Calculated properties

| compound | symmetry | case | functional | result | experimental value |
|---|---|---|---|---|---|
| YScSb2 | R-3m | 121Sb Mössbauer spectrum | r²SCAN+rVV10 | Sb isomer shift relative to InSb 1.37 mm/s; Sb quadrupole coupling constant -0.13 mm/s; antimony electric field gradient (V_zz) 0.30 ×10²¹ V/m²; asymmetry parameter η of the Sb EFG tensor 0.00 | - |
| CeO3Rb2 | C2/m | - | r²SCAN shifted to the HSE06 gap | refractive index at 589 nm normal to the ab plane 1.86; n_b(589 nm) 1.97; RI at 589 nm (along a) 1.97 | - |
| Ge2PdSn3Y3 | P-62m | - | r²SCAN | absorption cross section per unit volume of a small sphere in water from 400 to 700 nm 14 μm²/μm³; absorption cross section per unit volume of a small sphere in water from 700 to 1350 nm 6.0 μm²/μm³ | - |
| O3Tl2 | Ia-3 | - | HSE06 | theoretical smallest valence-to-conduction band separation at the same k-point 0.22 eV; theoretical fundamental gap including spin–orbit effects 0.22 eV; theoretical minimum direct band gap with spin-orbit coupling 0.22 eV | band gap 1.4 eV, band gap 1.4 eV (degenerate n-type) |
| Bi2La3Sb | Immm | - | r²SCAN+rVV10 | elastic modulus c11 94.2 GPa; elastic modulus c12 14.8 GPa; elastic modulus c13 53.9 GPa; elastic modulus c22 134 GPa; elastic modulus c23 14.8 GPa; elastic modulus c33 94.1 GPa | - |
| Ag3GaSc4 | P4/mmm | - | r²SCAN | shear modulus of elasticity 35.8 GPa; modulus of elasticity 94.6 GPa; Poisson's coefficient ν 0.32; crystal density 6.06 g cm⁻³; B 88.4 GPa; universal anisotropy index (5G_V/G_R + K_V/K_R − 6) 1.4 | - |
| FrI2F | P4/mmm | - | r²SCAN+rVV10 | avg. Bader vol. (Fr) 40.6 Å3; avg. Bader vol. (I) 46.4 Å3; avg. Bader vol. (F) 15.1 Å3 | - |
| KIn2Br3 | I4/mmm | - | r²SCAN+rVV10 | 3p orbital population per K atom (occupied states) 6.0; K 3p-band center vs. VBM (occupied states) -13.68 eV; 5s orbital population per In atom (occupied states) 1.9; In 5s-band center vs. VBM (occupied states) -3.03 eV; 5p orbital population per In atom (occupied states) 0.9; 4p orbital population per Br atom (occupied states) 5.5 | - |
| ordered Cd0.75Zn0.25Se | P-43m | - | GW (G0W0@r²SCAN) | theoretical E_gap 1.89 eV | - |
| Gd2Zr2O7 | P21/c | - | r²SCAN | avg. Bader vol. (Gd) 14.8 Å3; avg. Bader vol. (Zr) 10.6 Å3; avg. Bader vol. (O) 14.3 Å3 | - |
| Ca6O17P4Sr | R-3m | - | r²SCAN | elastic modulus c11 171 GPa; elastic modulus c12 77.8 GPa; elastic modulus c13 60.7 GPa; elastic modulus c33 160 GPa; elastic modulus c44 53.6 GPa; elastic modulus c14 -19.2 GPa | - |
| AgLaSe2 | P2_12_12_1 | - | r²SCAN+rVV10 | V/N 27.2 Å3/atom | - |
| MnSb2Se4 | C2/m | - | r²SCAN+rVV10 | theoretical smallest valence-to-conduction band separation at the same k-point 1.08 eV; theoretical fundamental gap including spin–orbit effects 0.89 eV | band gap 0.31 eV (powder, infrared diffuse reflectance) |
| OPb3Zr5 | P6_3/mcm | - | r²SCAN | Re(ε) at 633 nm 6.6; Im(ε) at 633 nm 19 | - |
| Br4CaTl2 | Pbam | - | r²SCAN+rVV10 shifted to the HSE06 gap | RI at 589 nm (along a) 2.14; n_b(589 nm) 2.04; refractive index n_c at 589 nm 2.09 | - |
| C12H16Te2 | P2_1 | - | r²SCAN+rVV10 | V/N 10.3 Å3/atom | - |